Calculated properties

- arsenic pentafluoride (AsF5) (P63/mmc, #194): optB88-vdW volume 13.0 Å³/atom; vs lab value: volume 15.42 Å³/atom (diffraction)
- 3C-SiC (F-43m), -2.4% uniaxial strain along [001]: WC volume 10.3 Å³/atom; vs lab value: unstrained SiC (F-43m): volume 10.35 Å³/atom (diffraction)
- B2 AuZn (Pm-3m): PBE volume 16.2 Å³/atom; vs lab value: volume 15.58 Å³/atom (diffraction)
- nickel monosilicide (NiSi) (Pmmn, #59), ε_biax = +1.5% in the (001) plane: PET-OMat-S (machine-learned potential) volume 11.8 Å³/atom; vs lab value: unstrained NiSi (Pnma): volume 12.15 Å³/atom (diffraction)
- NaNbS2 (P63/mmc), -2.4% biaxial strain in the (10-10) plane: PET-MAD-S 1.6 (machine-learned potential) volume 17.2 Å³/atom; vs lab value: unstrained NaNbS2 (P63/mmc): volume 17.81 Å³/atom (diffraction)
- orthorhombic perovskite lanthanum manganite, ε_biax = -1.6% in the (001) plane: PBEsol volume 11.5 Å³/atom; vs lab value: unstrained LaMnO3 (Pnma): volume 12.14 Å³/atom (diffraction)
- indium gallium nitride (In5GaN6) (P31m, #157): GFN1-xTB (tight binding) volume 16.5 Å³/atom
- Co-Ir compound CoIr (R-3m, #166): PBEsol (remark: not the ground state) volume 12.4 Å³/atom
- Al7P2As5 (R3m, #160), ε_biax = +1% in the (0001) plane: GFN1-xTB (tight binding) volume 21.8 Å³/atom
- BaPbRu2O6 (I-42m): PBE volume 13.0 Å³/atom
- Hf3Zr2CN4 (Immm, #71), ε_biax = +2.4% in the (001) plane: MACE-MPA-0 (machine-learned potential) volume 12.4 Å³/atom
- cobalt nickel silicide (CoNiSi2) (P21, #4), +1% axial strain in the [001] direction: PBE volume 11.2 Å³/atom